Calculated properties

Q: What does rev-vdW-DF2 give for BiSbTe₃ in P3m1, no. 156 (under an applied pressure of 2 GPa)?
A: The volume is 32.0 A^3/atom.

Q: What does GGA-PBE give for La2OsCo3 in P63/mmc?
A: The volume is 17.2 A^3/atom.

Task: estimate the PBE+D3(BJ) result for ReMoS₂Te₂ in P6̄m2, no. 187 (under an applied pressure of 1.5 GPa).
Answer: volume 20.2 A^3/atom

Task: estimate the WC result for GaAlBi2 in P3m1.
Answer: volume 32.5 A^3/atom

Task: estimate the GGA-PBE result for Sn₃La₅ in P6₃/mcm, no. 193.
Answer: volume 34.5 A^3/atom

Task: estimate the GGA-PBEsol result for half-Heusler NiScSb in F4̄3m, no. 216.
Answer: volume 18.3 A^3/atom

Measurements on unstrained C (P63/mmc) find a volume of 8.82 Å³/atom (diffraction).
Task: estimate the rev-vdW-DF2 result for graphite (C) in P6₃/mmc, no. 194 (-1.6% (0001) biaxial strain).
Answer: volume 8.4 A^3/atom

As measured, SO2 (Aea2) has a volume of 18.45 Å³/atom (143 K, diffraction).
Q: What does GGA-PBEsol give for SO₂ in P4₃2₁2, no. 96 (remark: doubtful)?
A: The volume is 19.9 A^3/atom.

Task: estimate the PBE+D3(BJ) result for NbSbBr in P3m1, no. 156.
Answer: volume 23.0 A^3/atom

Task: estimate the PET-OMAD-S (machine-learned potential) result for beta-Sn₃N₄.
Answer: volume 16.6 A^3/atom

In the lab, unstrained SiC (8-layer polytype, P63mc) shows a volume of 10.34 Å³/atom (diffraction).
Task: estimate the PET-OMAD-S (machine-learned potential) result for 8H-SiC in P63mc (+1% biaxial strain in the (0001) plane).
Answer: volume 10.5 A^3/atom

Q: What does GGA-PBEsol give for AlGa₂P₃ in I4̄m2, no. 119?
A: The volume is 20.2 A^3/atom.